How well do first-principles methods describe ilmenite NiTiO3 (R-3)?

Static dielectric constant. Calculations give 24.5 with RPBE, 18.6 with r²SCAN+rVV10, with HSE06's ε∞, 20.1 with PBEsol+U, 20.4 with B3LYP, 18.1 with HSEsol, 26.4 with DFT-PBEsol, 19 with r²SCAN, with HSE06's ε∞, 23.3 with DFT-PBE, 29.3 with DFT (LDA), 18.8 with r²SCAN+D4, with HSE06's ε∞, 24.1 with BLYP, 18.7 with r²SCAN+D3, with HSE06's ε∞, 18.7 with PBE0 and 18.8 with hybrid DFT (HSE06). In the lab it is 18 (ceramic).

Formation energy. Calculations give -2.527 eV/atom with hybrid DFT (HSE06), -2.546 eV/atom with PBE0, -2.483 eV/atom with r²SCAN+U, -2.247 eV/atom with optB86b-vdW, -2.629 eV/atom with r²SCANh, -2.367 eV/atom with MS2, -2.443 eV/atom with PET-OMATPES (a learned potential that was trained on r²SCAN), at its own relaxed structure and not DFT's, -2.079 eV/atom with DFT-PBE, -2.139 eV/atom with DFT-PBEsol, -2.203 eV/atom with BLYP, -2.491 eV/atom with r²SCAN+D3, -2.606 eV/atom with LAK, -2.476 eV/atom with DFT (r2SCAN) and -2.349 eV/atom with DFT (LDA). Measurements give -1202.4 kJ/mol, or -2.4924 eV/atom (formation enthalpy, 298 K) and -1202 kJ/mol, or -2.492 eV/atom (formation enthalpy, 298 K, Kubaschewski's thermochemical tables).

Lattice constant c. Calculations give 13.82 Å with DFT-PBE, 13.78 Å with PBE0, 13.98 Å with revPBE, 13.76 Å with optB88-vdW, 13.59 Å with vdW-DF-cx, 13.79 Å with hybrid DFT (HSE06), 13.34 Å with DFT (LDA), 14.03 Å with RPBE, 13.73 Å with r²SCAN0, 13.68 Å with r²SCAN+D4, 13.73 Å with DFT (r2SCAN), 13.66 Å with optB86b-vdW, 13.65 Å with vdW-DF3-opt2 and 13.56 Å with DFT-PBEsol. In the lab it is 13.784 Å (295 K, powder X-ray diffraction), 13.792 Å (diffraction) and 13.819 Å (ilmenite).

Néel temperature. Calculations give 13 K with r²SCAN+U. Experiment gives 23 K, 22 K (give or take 1, by neutron diffraction, on a single crystal) and 23.2 K (ilmenite).

Curie-Weiss temperature. Calculations give -1 K with r²SCAN+U. Measurements give -11 K and -13 K (ilmenite, dc susceptibility).

Density. Calculations give 5.17 g/cm³ with r²SCAN+rVV10, 5.07 g/cm³ with r²SCAN+U, 5.103 g/cm³ with hybrid DFT (HSE06), 5.234 g/cm³ with DFT-PBEsol, 5.13 g/cm³ with DFT (r2SCAN) and 5.013 g/cm³ with DFT-PBE. Measurements give 5.08 g/cm³.